{"compound": "AuCu3-type YIn3", "space_group": "Pm-3m", "system": "at 8 GPa", "method": "PBE", "density of states within about 0.2 eV of the Fermi level [states/eV per atom]": 0.443}
{"compound": "AlB2-type zirconium diboride", "space_group": "P6/mmm, hexagonal", "system": "at 2.5 GPa", "method": "r2SCAN", "density of states within about 0.2 eV of the Fermi level [states/eV per atom]": 0.099}
{"compound": "VWN2", "space_group": "P-6m2, hexagonal", "method": "LDA", "density of states within about 0.2 eV of the Fermi level [states/eV per atom]": 0.452, "mean Fermi velocity [10⁵ m/s]": 4.625}
{"compound": "ω-titanium", "measured": "Ti (P63/mmc): plasma energy 2.52 eV (Drude fit by eye to infrared optical constants)", "method": "r2SCAN", "density of states within about 0.2 eV of the Fermi level [states/eV per atom]": 0.808, "mean Fermi velocity [10⁵ m/s]": 2.160, "Drude plasma energy (mean over directions) [eV]": 2.754, "Drude plasma energy (in the basal plane) [eV]": 2.727, "Drude plasma energy (along c) [eV]": 2.808, "resistivity times mean free path, ρλ (mean over directions) [10⁻¹⁶ Ω m²]": 19.21}